First-principles data

| formula | space group | case | functional | remark | result | experiment |
|---|---|---|---|---|---|---|
| ErTi₂Fe₉ | R3̄m | - | DFT-r2SCAN | 4f levels left out | calculated band gap 0.00 eV | - |
| SrCu₂Sb₂(112) surface | P4/nmm | slab: large | BEEF-vdW, on RPBE's structures | - | adsorption energy of O by BEEF-vdW 0.30 eV | - |
| clinopyroxene CaMnSi₂O₆(221̄) surface | - | - | r²SCAN+U | - | surface energy 1.09 J/m² | - |
| K₂Sn₂Se₃ | I2₁3 | - | r²SCAN+rVV10 | - | volume 34.3 Å³ per atom | - |
| Mg₂SnSe₄ | I4̄ | - | r²SCAN+rVV10 | - | density 4.17 g/cm³; energy above competing phases 58 meV/atom; cohesive energy 3.53 eV/atom | - |
| cubic germanium(II) telluride | Fm3̄m | - | r²SCAN+rVV10 | - | density 6.28 g/cm³; cohesive energy 3.29 eV/atom | density 6.14 g/cm³ (halite); GeTe (R3m): cohesive energy 589 kJ/mol (heats of formation) |
| A15 Zr₃Sn(100) surface | - | - | RPBE | on (100), with the saddle 1.66 eV below the gas | barrier to splitting gaseous CO2 in RPBE 0.00 eV | - |
| CeVN2 | Pmmn | - | DFT-r2SCAN | the magnetic order is undecided | net moment 0.00 μB per atom | - |
| Mg2HgS3 | Fdd2 | - | a fit to the RPA's screening (on r²SCAN's bands) | - | inverse range of the screening 1.19 Å⁻¹ | - |
| BeGeN₂ | Pna2₁ | - | DD-r²SCANH with spin-orbit coupling | - | calculated band gap 5.80 eV | BeGeN2 (Pmc21): band gap 4.9 eV (powder, diffuse reflectance) |
| Ga14AlVO24 | P1 | - | DFT-r2SCAN | - | volume 10.5 Å³ per atom | - |
| Ba2CdAs2 | Cmc21 | (010) surface | DFT-r2SCAN | - | surface energy 0.64 J/m² | - |
| α-diiron trioxide | R3̄c | He in an interstitial position | DFT-r2SCAN | in a cell of 20 atoms | binding energy of one added He atom -1.53 eV; volume that one added He atom takes up 2.9 Å³ | - |
| Na2Au | I4/mcm | - | DFT-r2SCAN | - | energy of formation -0.28 eV per atom | - |
| ZnSnSb2 | I-42d | - | r²SCAN+rVV10 | - | density 5.70 g/cm³; energy above competing phases -41 meV/atom; cohesive energy 2.74 eV/atom | density 5.752 g/cm³ (chalcopyrite, X-ray) |
| LiNbO3-type zinc tin trioxide | - | - | HSE06 with spin-orbit coupling where it matters, at 300 K | - | density-of-states mass of the electrons in HSE06 0.24 mₑ | - |
| Mg3ZrCd4 | P4/mmm | - | r²SCAN+rVV10 | - | volume 20.6 Å³ per atom | - |
| LaMg₆Zn₂ | P4/mmm | - | DFT-r2SCAN | - | density 3.38 g/cm³; energy above competing phases 4 meV/atom; cohesive energy 2.07 eV/atom; states at Fermi level 0.45 per eV per atom | - |
| ScMgB(0001) surface | P3̄m1 | - | the study of adsorption in BEEF-vdW (on RPBE's structures) | - | spread of the adsorption energy of O over BEEF-vdW's ensemble 0.43 eV | - |
| Ba₆SrZr(BO₃)₆ | R3̄ | - | DFT-HSE06 | - | calculated band gap 5.88 eV | - |
| ZnIn₂SnSb₄(102) surface | I4̄2m | - | RPBE | relaxed again to a volume 9% larger than its try's | adsorption energy of H by RPBE 0.16 eV | - |
| Ag₄TeO₅ | C2/c | - | an optimally tuned hybrid (PBE-based) | - | tuned share of exact exchange at short range 41.0 %; spread of the Wannier function that it's tuned on 0.71 Å² | - |
| Tl₂ZrBr₆ | R3̄ | - | DFT-HSE06 | - | calculated band gap 3.56 eV | - |
| LaCu | Cmcm | no spin | DFT-r2SCAN | - | energy of formation -0.15 eV per atom | - |
| Y₂SiS(010) surface | Cmcm | - | DFT-r2SCAN | - | work function 2.78 eV | - |
| MgNiIr(001) surface | Imma | - | DFT-r2SCAN | - | work function 4.14 eV | - |
| Sc2BiS | R-3m | - | r²SCAN+rVV10 | - | calculated band gap 0.00 eV | - |
| Si2BAs | I-42d | interstitial O | the study of a defect (r²SCAN, against HSE06's band edges) | - | defect's formation energy in mid-gap, under the growth that favours it 2.24 eV; interstitial's formation energy in mid-gap, from its element -2.29 eV | - |
| SrV₂O₅ | Pmmn | - | r²SCAN+U | - | density 4.19 g/cm³; energy above competing phases -1 meV/atom | - |
| CaNiP₂O₇ | P1̄ | - | r²SCAN+U | - | energy of formation -2.60 eV per atom | - |
| YTi₂Ir₂(101) surface | I4/mmm | - | DFT-r2SCAN | - | work function 3.13 eV | - |
| Zr₆Cu₇Zn₁₆(210) surface | Fm3̄m | - | DFT-PBEsol | - | surface energy 1.84 J/m² | - |